DFT results

ScAlN2 [Imma]
functional: SevenNet-0 (machine-learned potential)
energy per atom referenced to the P4/mmm atomic arrangement: -42.90 meV atom⁻¹

monoclinic HfSi$_{2}$O$_{6}$ [C2]
functional: HSE06@PBE
theoretical E$_{g}$ (direct): 6.999 eV

diamond cubic Si [Fd-3m]
functional: LAK
average volume per atom: 20 A^3/atom
experimental value: volume 20.02 Å³/atom (298 K, diffraction)

trigonal Bi$_{5}$AsSe$_{3}$Te$_{3}$ [P3m1]
functional: RPBE+D3
remark: doubtful: it includes the strain energy of another functional's geometry
formation enthalpy: -0.2 eV/atom

wurtzite aluminum nitride
functional: DFT (PBEsol)
average volume per atom: 11 A^3/atom
experimental value: volume 10.43 Å³/atom (diffraction)

cubic ordered SrHf$_{0.5}$Zr$_{0.5}$O$_{3}$ [Fm$\bar{3}$m]
functional: DFT (PBE)
average volume per atom: 14 A^3/atom

L12 InPt$_{3}$ [Pm$\bar{3}$m]
functional: SevenNet-l3i5 (machine-learned potential)
bulk elastic modulus: 195 GPa

trigonal SiC (silicon carbide) [P3m1], uniaxial strain ε = +3% along [0001]
functional: RPBE
theoretical E$_{g}$ (direct): 2.893 eV
experimental value: unstrained SiC (3C, F-43m): smallest direct gap 6.0 eV (298 K)